Computed values

We ran GW (G₀W₀@PBE) on trigonal LaLuO$_3$ (lanthanum lutetium oxide) (space group P3m1) ((0001) in-plane biaxial strain of -0.75%) (remark: doubtful: the result may have an error that comes from the set-up or the analysis) and found that its calculated smallest direct gap is 5.125 eV. Measurements on LaLuO3 (Pnma) find an optical gap of 5.6 eV (at an unstated temperature, on a single crystal).
We ran PBEsol on a free-standing 2D crystal of CdTeMoO$_6$ and found that its ionization energy is 8.02 eV.
When rhombohedral Ga$_3$Al$_4$P$_7$ (space group R3m) (29% unlike-species pairs, R3m ordering) is calculated with PBEsol, the calculated smallest direct gap is 1.888 eV.
We ran PBE on orthorhombic Co$_2$PtPd (space group Cmmm) (-1% [001] uniaxial strain) and found that its longest distance from Pt to its first shell of neighbours is 2.683 Å and its mean transverse strain is 0.271 %.
We ran PBEsol on tetragonal Na$_2$Mg$_2$CS (space group P4mm) and found that its electron effective mass is 0.17 electron masses.
We ran LDA on rhombohedral AlBP$_2$ (space group R3m) (remark: without LO-TO splitting) and found that its highest zone-center phonon is 723 cm⁻¹.
We ran PBE on rhombohedral LiBiO$_3$ (lithium bismuthate) (space group R$\bar{3}$c) and found that its electron effective mass is 0.55 electron masses.
When Mg2AsBr (space group R3m) (at 2 GPa) is calculated with PET-OMat-S (machine-learned potential), the lowest optical phonon at the zone centre (negative if imaginary) is 40.78 cm⁻¹.
When cubic Sr$_2$ZrSnO$_6$ (space group Fm$\bar{3}$m) (lattice fixed to that of Sr$_2$TiSnO$_6$) is calculated with LDA, the calculated smallest direct gap is 4.959 eV.
When a free-standing 2D crystal of NaGaSSe (lattice fixed to that of InGaSSe) is calculated with PBE+SOC (remark: doubtful), the work function is 7.34 eV.
When monoclinic HgCdSnSe$_2$S$_2$ (space group C2) is calculated with PBEsol, the electron effective mass is 0.12 electron masses.
We ran PBEsol on monoclinic GeC$_3$O$_8$ (space group C2) and found that its calculated band gap is 3.94 eV.
We ran PBEsol on tetragonal Pb$_4$C$_3$Ge (space group P$\bar{4}$m2) (at 6 gigapascals) and found that its volume is 20.0 Å³ per atom.
We ran PBE on rhombohedral TaCu (space group R$\bar{3}$m) and found that its density of states within about 0.2 eV of the Fermi level is 0.761 states/eV per atom and its mean Fermi velocity is 5.429 10⁵ m/s.
When Ba2ZrPbO6 (space group P4/mmm) (at 2.5 GPa) is calculated with PBEsol, the calculated band gap is 0.62 eV.
When cubic PdMg (space group Pm$\bar{3}$m) (lattice fixed to that of PdAl) is calculated with PBEsol, the density of states within about 0.2 eV of the Fermi level is 0.432 states/eV per atom and the mean Fermi velocity is 7.765 10⁵ m/s.
When rhombohedral HfTaV$_4$ (space group R$\bar{3}$m) is calculated with PET-MAD-S 1.6 (machine-learned potential), the elastic constant C44 is 54.78 GPa.
When C1 Ge1 Mn2 Y1 (space group Cmcm) (ferromagnetic order) is calculated with PBEsol, the magnetic moment is 0.52 μB per atom.
When Ba2WReO6 (space group Fm-3m) is calculated with PBEsol, the density of states within about 0.2 eV of the Fermi level is 0.334 states/eV per atom.
We ran LDA on orthorhombic TiMo (space group Pmm2) and found that its calculated band gap is 0.00 eV.
When tetragonal Mg$_5$LaY$_4$ (space group P4/mmm) is calculated with optB88-vdW, the formation energy is -0.10 eV per atom.
We ran SCAN on trigonal CdZn$_3$O$_4$ (space group P3m1) and found that its calculated band gap is 0.48 eV. Measurements on CdZn3O4 (alloy, P63mc) find a band gap of 2.46 eV (film, near-band-edge luminescence).
When half-Heusler TiCoSb (space group F-43m) (+2.4% uniaxial strain along [110], other dimensions held) is calculated with optB88-vdW, the energy relative to the unstrained cell is 6.572 meV/atom and the uniaxial stress, positive in tension is 5.253 GPa.
When tetragonal BaZrO$_2$Cl$_2$ (space group P4mm) (at 16 gigapascals) is calculated with PBEsol, the volume is 15.5 Å³ per atom.
We ran GW (G₀W₀@PBEsol) on trigonal GeSiC$_2$ (space group P3m1) and found that its calculated smallest direct gap is 3.983 eV.
When trigonal In$_4$Te$_2$SeS (space group P3m1) is calculated with r2SCAN, the calculated band gap is 0.61 eV.
We ran PBE on monoclinic CaV$_2$O$_6$ (calcium metavanadate) (space group C2/m) (at 1.5 gigapascals) and found that its hole mass (harmonic mean over directions) is 3.090 m_e.
We ran PBE on W3MoB8 (space group P3m1) (+0.8% uniaxial strain along [0001]) and found that its mean transverse strain is -0.187 %.
When hexagonal ThPd$_2$H$_2$ (space group P6/mmm) (lattice fixed to that of ThNi$_2$H$_2$) is calculated with MS2, the density of states within about 0.2 eV of the Fermi level is 0.354 states/eV per atom.
When Sr2HfZrO6 (space group C2/m) is calculated with PBE, the electron effective mass is 0.61 electron masses.
When tetragonal WVO$_4$ (space group I$\bar{4}$m2) (lattice fixed to that of TiVO$_4$) is calculated with LAK, the density of states within about 0.2 eV of the Fermi level is 0.410 states/eV per atom, the spin polarisation near the Fermi level is 86.40 % and the largest spin moment on one atom is 2.018 μB.
We ran LDA on trigonal Ga$_2$Al$_3$BAs$_6$ (space group P3m1) (+0.75% shear deformation between [11$\bar{2}$0] and [1$\bar{1}$00]) and found that its calculated band gap is 0.00 eV.